DFT results

Q: What does DFT-r2SCAN give for Np2Se3S2 in P42/mcm (remark: the magnetic order is undecided)?
A: The site magnetic moment (max.) is 3.11 μB, the magnetization is 0.47 T, the spin polarization ratio at the Fermi energy (absolute value) is 79 % and the FM stabilisation energy against the most favourable competing order is 0.0 meV per magnetic atom.

Q: What does DFT-r2SCAN give for YFeCoSi2 in P4/nmm (remark: the magnetic order is undecided)?
A: The site magnetic moment (max.) is 2.53 μB, the magnetization is 0.00 T, the spin polarization ratio at the Fermi energy (absolute value) is 0.0 % and the FM stabilisation energy against the most favourable competing order is -3.3 meV per magnetic atom.

Q: What does r2SCAN+U give for NiAlBO4 in Pnma?
A: The site magnetic moment (max.) is 1.71 μB, the magnetization is 0.00 T and the FM stabilisation energy against the most favourable competing order is -4 meV per magnetic atom.

When FeO (Fm-3m) is measured, the ordered moment is 4.03 μB (for Fe, for the composition Fe₀.₉₉O, at 8 K, by neutron diffraction, on a powder).
Task: estimate the r2SCAN+U result for FeO in P-1 (remark: the magnetic order is undecided).
Answer: site magnetic moment (max.) 3.56 μB and spin polarization ratio at the Fermi energy (absolute value) 62 %

Q: What does DFT-PBE give for Eu2Nb5O9 in P4/mmm?
A: The site magnetic moment (max.) is 6.76 μB, the magnetization is 0.77 T, the spin polarization ratio at the Fermi energy (absolute value) is 13 % and the FM stabilisation energy against the most favourable competing order is 0.0 meV per magnetic atom.

In experiments on Fe2C (ε), the saturation moment per atom is 1.15 μB.
Task: estimate the DFT-PBE result for Fe2C in P42/mnm.
Answer: site magnetic moment (max.) 1.53 μB, magnetization 1.26 T, spin polarization ratio at the Fermi energy (absolute value) 58 % and FM stabilisation energy against the most favourable competing order 60 meV per magnetic atom

Q: What does DFT-r2SCAN give for UPtGe in R3m (remark: the magnetic order is undecided)?
A: The site magnetic moment (max.) is 1.91 μB, the magnetization is 0.35 T, the spin polarization ratio at the Fermi energy (absolute value) is 94 % and the FM stabilisation energy against the most favourable competing order is 3.8 meV per magnetic atom.

Task: estimate the r2SCAN+U result for Mn3GeO6 in R3.
Answer: site magnetic moment (max.) 4.12 μB, magnetization 0.34 T and FM stabilisation energy against the most favourable competing order -30 meV per magnetic atom

Task: estimate the r2SCAN+U result for NiNb2O6 in P42/mnm.
Answer: site magnetic moment (max.) 1.70 μB, magnetization 0.00 T and FM stabilisation energy against the most favourable competing order -4 meV per magnetic atom

Q: What does DFT-r2SCAN give for Mn4InAl3 in Pmmm?
A: The site magnetic moment (max.) is 3.46 μB, the magnetization is 0.00 T, the spin polarization ratio at the Fermi energy (absolute value) is 0.0 % and the FM stabilisation energy against the most favourable competing order is -78 meV per magnetic atom.

Task: estimate the r2SCAN+rVV10 result for Eu3BiO6 in R3.
Answer: site magnetic moment (max.) 5.99 μB and magnetization 0.00 T

Task: estimate the DFT-r2SCAN result for NaCaPuF6 in P3 (remark: the magnetic order is undecided).
Answer: site magnetic moment (max.) 4.45 μB, magnetization 0.00 T and FM stabilisation energy against the most favourable competing order -1 meV per magnetic atom

Task: estimate the DFT-r2SCAN result for VWN2 in R3m.
Answer: site magnetic moment (max.) 1.73 μB, magnetization 0.00 T, spin polarization ratio at the Fermi energy (absolute value) 0.0 % and FM stabilisation energy against the most favourable competing order -353.9 meV per magnetic atom

Experimentally, Nd2CuO4 (I4/mmm) has an ordered moment of 1.3 μB (for Nd, roughly, at 0.4 K, by neutron scattering, on a single crystal).
Q: What does DFT-r2SCAN give for Nd2CuO4 in Cmce (remark: 4f moments left out)?
A: The site magnetic moment (max.) is 0.51 μB, the magnetization is 0.00 T and the FM stabilisation energy against the most favourable competing order is -101 meV per magnetic atom.

Task: estimate the DFT-PBE result for LiFePt2 in P4/mmm.
Answer: site magnetic moment (max.) 3.17 μB, magnetization 0.00 T, spin polarization ratio at the Fermi energy (absolute value) 0.0 % and FM stabilisation energy against the most favourable competing order -181 meV per magnetic atom

Task: estimate the DFT-r2SCAN result for KCuCoS2 in I-4m2.
Answer: site magnetic moment (max.) 2.16 μB and magnetization 0.00 T

Q: What does DFT-PBE give for TiFeSi in Ima2?
A: The site magnetic moment (max.) is 0.94 μB, the magnetization is 0.04 T, the spin polarization ratio at the Fermi energy (absolute value) is 11 % and the FM stabilisation energy against the most favourable competing order is 1 meV per magnetic atom.

Q: What does DFT-r2SCAN give for NaV7O8 in Fmm2?
A: The site magnetic moment (max.) is 2.10 μB, the magnetization is 0.00 T and the FM stabilisation energy against the most favourable competing order is -328 meV per magnetic atom.

Q: What does r2SCAN+U give for PbMnSi2O6 in C2/c?
A: The site magnetic moment (max.) is 4.27 μB, the magnetization is 0.00 T and the FM stabilisation energy against the most favourable competing order is -1.9 meV per magnetic atom.

Q: What does DFT-r2SCAN give for K2RhTe2 in Immm (remark: the magnetic order is undecided)?
A: The site magnetic moment (max.) is 0.66 μB, the magnetization is 0.07 T, the spin polarization ratio at the Fermi energy (absolute value) is 90 % and the FM stabilisation energy against the most favourable competing order is 1 meV per magnetic atom.

Experiment gives CoCl2 (rhombohedral, R-3m) an ordered moment of 3.1 μB (for Co, neutron diffraction).
Q: What does r2SCAN+rVV10 give for CoCl2 in Cm?
A: The site magnetic moment (max.) is 2.56 μB, the magnetization is 0.28 T and the FM stabilisation energy against the most favourable competing order is -21 meV per magnetic atom.

Q: What does DFT-r2SCAN give for CaTcO4 in I41/a?
A: The site magnetic moment (max.) is 0.41 μB, the magnetization is 0.00 T and the FM stabilisation energy against the most favourable competing order is -12.3 meV per magnetic atom.

Task: estimate the DFT-r2SCAN result for MoNBr in C2/m.
Answer: site magnetic moment (max.) 0.76 μB and magnetization 0.00 T

Q: What does DFT-r2SCAN give for 12R-BaCrO3?
A: The site magnetic moment (max.) is 2.31 μB, the magnetization is 0.09 T, the spin polarization ratio at the Fermi energy (absolute value) is 99 % and the FM stabilisation energy against the most favourable competing order is -33 meV per magnetic atom.